{"formula": "Ba2O6TiZr", "sg": "P4mm", "case": "-2% biaxial strain in the (001) plane", "xc": "rigid-ion Morse (force field)", "remark": "doubtful", "mean atomic volume [A^3/atom]": 13}
{"formula": "zinc (Zn)", "sg": "Fm-3m", "xc": "MACE-MPA-0 (machine-learned potential)", "mean atomic volume [A^3/atom]": 15, "experiment": "Zn (P63/mmc): volume = 15.21 Å³/atom (diffraction)"}
{"formula": "IGZO (InGaZnO4)", "sg": "R3m", "case": "-3% uniaxial strain along [0001]", "xc": "PBEsol", "mean atomic volume [A^3/atom]": 12}
{"formula": "Ge3SSeTe", "sg": "P3m1", "xc": "r2SCAN", "mean atomic volume [A^3/atom]": 24}
{"formula": "Co3Fe3Pt2", "sg": "Pmmm", "xc": "EAM (force field)", "mean atomic volume [A^3/atom]": 12}
{"formula": "O5SnW", "sg": "Pmn2_1", "case": "at 9 GPa", "xc": "PBEsol", "mean atomic volume [A^3/atom]": 13}
{"formula": "Ge2SiSn", "sg": "P3m1", "case": "-3% uniaxial strain along [11-20]", "xc": "GFN1-xTB (tight binding)", "mean atomic volume [A^3/atom]": 25}
{"formula": "Cd2SeTe2Zn", "sg": "P3m1", "case": "+0.75% biaxial strain in the (0001) plane", "xc": "PBE", "mean atomic volume [A^3/atom]": 32}
{"formula": "Nb2O8TaW", "sg": "P-1", "xc": "r2SCAN", "mean atomic volume [A^3/atom]": 12}
{"formula": "NbSi4TiW2", "sg": "Pmm2", "case": "+2% uniaxial strain along [010]", "xc": "PBEsol", "mean atomic volume [A^3/atom]": 15}
{"formula": "Ge3Se3Sn2Te2", "sg": "R3m", "case": "+2.4% uniaxial strain along [010]", "xc": "PET-OMAD-S (machine-learned potential)", "mean atomic volume [A^3/atom]": 25}
{"formula": "wurtzite beryllium telluride", "case": "+1.5% biaxial strain in the (0001) plane", "xc": "PET-MAD-S 1.6 (machine-learned potential)", "mean atomic volume [A^3/atom]": 23}
{"formula": "La2YLuO6", "sg": "P3m1", "case": "-0.75% biaxial strain in the (0001) plane", "xc": "PBE", "mean atomic volume [A^3/atom]": 15}
{"formula": "GeMnO4", "sg": "Cmmm", "case": "+1% biaxial strain in the (001) plane", "xc": "PBE", "mean atomic volume [A^3/atom]": 10}
{"formula": "hexagonal dicobalt germanide", "sg": "P6_3/mmc", "xc": "MACE-MPA-0 (machine-learned potential)", "mean atomic volume [A^3/atom]": 12}
{"formula": "B3GaN2P2", "sg": "Pmm2", "case": "at 2 GPa", "xc": "rVV10", "mean atomic volume [A^3/atom]": 13}
{"formula": "Cd2SeTe", "sg": "P-4m2", "xc": "r2SCAN", "mean atomic volume [A^3/atom]": 32}
{"formula": "Ba2BiNbO6", "sg": "P4/mmm", "case": "at 3 GPa", "xc": "WC", "mean atomic volume [A^3/atom]": 15}
{"formula": "Ba4BiSb", "sg": "I4mm", "case": "-1.6% biaxial strain in the (001) plane", "xc": "PBE", "mean atomic volume [A^3/atom]": 44}
{"formula": "AlLaO6ScY", "sg": "R3", "case": "+1.6% biaxial strain in the (10-10) plane", "xc": "PBE", "mean atomic volume [A^3/atom]": 12}
{"formula": "ZrTa2C3", "sg": "P-3m1", "case": "+0.8% uniaxial strain along [0001]", "xc": "PET-OMAD-S (machine-learned potential)", "mean atomic volume [A^3/atom]": 11}
{"formula": "HfO8Ti3", "sg": "C2/m", "xc": "PET-OMat-S+D3(BJ) (machine-learned potential)", "mean atomic volume [A^3/atom]": 11}
{"formula": "O2Pb3S", "sg": "P-3m1", "xc": "MACE-MPA-0 (machine-learned potential)", "mean atomic volume [A^3/atom]": 21}
{"formula": "Ge3Pd4Si", "sg": "I4mm", "xc": "WC", "mean atomic volume [A^3/atom]": 15}